gallium mononitride, +3.6% biaxial strain in the (11-20) plane, other dimensions held / PBEsol (remark: without LO-TO splitting) / maximum zone-center phonon frequency (no LO-TO splitting): 609 1/cm [lab value: unstrained GaN (P63mc): highest zone-centre phonon 692 cm⁻¹ (300 K, inelastic x-ray scattering)]
CdZnO2 [P3m1], -1% biaxial strain in the (0001) plane / rSCAN / calculated electronic band gap: 0.3 eV
scandium trichloride, two-dimensional structure / revPBE / electron affinity: 4.1 eV
beta-mercury(II) sulfide / PBEsol / cell volume per atom: 26 Å³/atom [lab value: volume 25.05 Å³/atom (diffraction)]
AgTi [Pm-3m] / PBE / cell volume per atom: 18 Å³/atom [lab value: AgTi (P4/mmm): volume 17.17 Å³/atom (diffraction)]
ordered W0.5Mo0.5O3 [P4mm], +1% biaxial strain in the (001) plane / r²SCAN (remark: doubtful) / lattice constant c: 3.974 Å / average distance from each atom to its closest neighbor: 1.821 Å / distance from molybdenum to the closest atom in its first coordination shell: 1.710 Å
ordered Sn0.5Ge0.5 [P63mc], -1.6% uniaxial strain along [11-20] / r²SCAN / E(ε) − E(0): 2.148 meV per atom / longitudinal stress in uniaxial tension (+) or compression (−): -1.508 GPa
Al2Hf3Ti3C4 [P-3m1], on the lattice of Ti3Nb3Al2C4 / PBEsol / DOS within ~0.4 eV of EF: 0.282 states/eV per atom